Calculated properties

DFT (LDA) predicts that GeS2 (P3121) (remark: doubtful: it includes the strain energy of another functional's geometry) has a heat of formation of -0.32 eV atom⁻¹. Measurements on GeS2 (P21/c) find a formation enthalpy of -125 kJ/mol (at 298 K, by fluorine bomb calorimetry).
LAK gives Hf2TaTiO8 (C222) (remark: doubtful: it includes the strain energy of another functional's geometry) a heat of formation of -3.58 eV atom⁻¹.